First-principles data

When LiSrIrH6 [F-43m] is calculated with r2SCAN meta-GGA, the enthalpy of formation is -0.6 eV/atom.
When Y2Ag2Cd [#139] is calculated with DFT (PBE), the magnetic moment per atom is 0.0 μB per atom.
We ran r2SCAN meta-GGA on KBaCu2P2 [P-3m1] and found that its enthalpy of formation is -0.6 eV/atom.
When BiB3O6 [Pca21] is calculated with r2SCAN meta-GGA, the high-frequency dielectric constant is 4.15, the lowest optical phonon frequency ω_opt(Γ) is 47 cm-1, the ω_max(Γ) with LO–TO splitting is 1331 cm-1 and the average frequency of the IR-active modes is 107 cm-1. As measured, BiB3O6 (monoclinic, C2) has an electronic permittivity of 2.9 (single crystal, along b, 300 K, polarized IR reflectivity).
When PtSe [#131] (temperature: 300) is calculated with Boltzmann equation in PET-MAD, on a structure that the potential relaxed and DFT didn't, the average lattice thermal conductivity at 300 K from the Boltzmann transport equation with a machine-learned potential is 38.93 W/m-K, the maximum directional lattice thermal conductivity κ_lat at T = 300 K (BTE with MLIP force constants) is 41.53 W/m-K, the lattice contribution to the thermal conductivity at 300 K, minimized over direction (Boltzmann equation, ML interatomic potential) is 33.74 W/m-K, the ratio of maximum to minimum directional lattice thermal conductivity at 300 K from the Boltzmann transport equation with a machine learning interatomic potential is 1.23, the directionally averaged lattice thermal conductivity κL of the isotopically pure crystal at 300 K from the phonon BTE with an ML potential is 40.10 W/m-K and the average phonon linewidth-to-frequency ratio at 300 K from the Boltzmann transport equation with a machine-learned interatomic potential is 0.3 %.
When CsBrCl4 [#140] is calculated with r2SCAN+rVV10 with independent particles and HSE06's gap, where absorption reaches 1 per μm (remark: by direct transitions alone, 0.22 eV above the indirect gap), the photon energy at which the absorption coefficient reaches 1 μm⁻¹ is 3.58 eV.
When ZrGeTe3Se [#11] is calculated with HSE06 hybrid DFT, the computed band gap is 0.4 eV.
We ran r2SCAN meta-GGA on CdReCO6 [P-1] and found that its high-frequency dielectric constant is 2.78, its lowest optical phonon frequency ω_opt(Γ) is 43 cm-1 and its ω_max(Γ) with LO–TO splitting is 1679 cm-1.
When CaLaOs4B4 [#123] is calculated with r2SCAN+rVV10, the electric field gradient Vzz at the La site is -27.13 10²¹ V/m², the field-gradient asymmetry (Vxx − Vyy)/Vzz at the La nucleus is 0.00, the highest zero-field ¹³⁹La quadrupole resonance frequency is 28.96 MHz and the lanthanum-139 nuclear quadrupole coupling constant is 135.14 MHz.
When ordered LiI0.4Br0.6 [#139] is calculated with r2SCAN+D4, the enthalpy of formation is -1.6 eV/atom.
When ThTeO5 [C2/c] is calculated with an optimally tuned hybrid (PBE-based), the short-range HFX fraction αSR (tuned) is 27.1 % and the spread of the WF selected for tuning is 0.94 Å².
We ran r2SCAN meta-GGA on Cs2SnF6 [#225] and found that its mass density is 4.30 g/cm3 and its atomisation energy per atom is 4.10 eV/atom.
We ran r2SCAN meta-GGA on PaPtP [#9] and found that its mass density is 13.23 g/cm3 and its atomisation energy per atom is 6.34 eV/atom.
When Na3BN2 [#139] is calculated with r2SCAN meta-GGA, the high-frequency dielectric constant is 3.03, the lowest optical phonon frequency ω_opt(Γ) is 75 cm-1, the ω_max(Γ) with LO–TO splitting is 1785 cm-1 and the average frequency of the IR-active modes is 89 cm-1.
We ran HSE06 hybrid DFT on Sr3Nd2Al2O9 [#139] (remark: 4f levels left out) and found that its computed minimum direct band gap is 4.58 eV.
When Ga4GeS4 [#205] is calculated with r2SCAN+rVV10 (remark: without LO-TO splitting), the highest phonon wavenumber at q = 0 (without LO–TO splitting) is 376 cm-1.
When TaC2O4 [#8] is calculated with r2SCAN, of the electrons alone, at long wavelengths, the birefringence magnitude is 0.193 and the refraction index is 1.978.
When Tm2PdSi3 [P6/mmm] is calculated with r2SCAN meta-GGA, the mass density is 7.82 g/cm3, the decomposition energy (negative if stable) is -55 meV per atom and the DOS at EF is 0.32 per eV per atom.
When Li2O2 [#62] is calculated with r2SCAN meta-GGA, the high-frequency dielectric constant is 2.74, the minimum optical vibrational frequency is 91 cm-1, the ω_max(Γ) with LO–TO splitting is 873 cm-1 and the polar coupling factor 1/ε(∞) − 1/ε(0) is 0.247.
When AlWO4 [C2/m] (gap: HSE06, wavelength: 589, thickness: 500) is calculated with r2SCAN with spin-orbit coupling, by independent particles and with the shift to HSE06's gap, at long wavelengths, the static refractive index (independent-particle approximation with spin-orbit coupling) is 2.32 and the static birefringence Δn (IPA, with SOC) is 0.441.
We ran r2SCAN meta-GGA on Ca2Pd2Ge [#127] and found that its mass density is 5.80 g/cm3, its decomposition energy (negative if stable) is 198 meV per atom, its atomisation energy per atom is 3.87 eV/atom and its DOS at EF is 0.52 per eV per atom.
We ran DFT (PBEsol) on V2SnC MAX phase and found that its mean atomic volume is 13 A^3/atom.
We ran r2SCAN meta-GGA on Y2Th2FeC3 [Immm] and found that its mass density is 7.81 g/cm3, its atomisation energy per atom is 6.29 eV/atom and its DOS at EF is 0.375 per eV per atom.
We ran r2SCAN meta-GGA on Ba2Hg [#139] and found that its mean atomic volume is 46 A^3/atom. In the lab, it shows a volume of 44.66 Å³/atom (diffraction).
When Li5Ir2AlSi2 [R3m] (element: Al) is calculated with r2SCAN, with a core hole, the site-averaged aluminum 2p3/2 XPS binding energy calculated with a core hole is 72.72 eV and the span of 2p3/2 XPS binding energies over all aluminum sites is 0.00 eV.
We ran a learned potential, on a structure that the potential relaxed and DFT didn't on HfZrGa [P63/mmc] and found that its mean atomic volume of the structure optimised with a machine-learned potential and not with DFT is 19.55 A^3/atom, its formation energy from a machine-learning potential on its own relaxed structure without DFT relaxation is -0.423 eV/atom and its machine-learned force field energy above the hull of competing phases (MLFF-optimised geometry, not optimised by DFT) is 57 meV per atom.
We ran r2SCAN meta-GGA on V2O5 [#5] and found that its high-frequency dielectric constant is 7.06. Experiment gives V2O5 (Pmmn) an electronic permittivity of 4.
When SrPtN [I4/mmm] is calculated with r2SCAN meta-GGA, the mass density is 8.56 g/cm3, the decomposition energy (negative if stable) is 135 meV per atom, the atomisation energy per atom is 4.78 eV/atom and the DOS at EF is 0.35 per eV per atom.
We ran r2SCAN meta-GGA on LaNi5H3 [P6mm] and found that its enthalpy of formation is -0.2 eV/atom.
When CaBe2Ge2-type SrPt2As2 is calculated with r2SCAN+rVV10, the enthalpy of formation is -0.8 eV/atom.
We ran r2SCAN+rVV10 on AgZn2GaTe4 [#111] and found that its mass density is 5.83 g/cm3, its decomposition energy (negative if stable) is 24 meV per atom and its atomisation energy per atom is 2.84 eV/atom.
When rhombohedral RbGeBr3 is calculated with r2SCAN meta-GGA, the mass density is 3.66 g/cm3, the decomposition energy (negative if stable) is 16 meV per atom and the atomisation energy per atom is 2.91 eV/atom.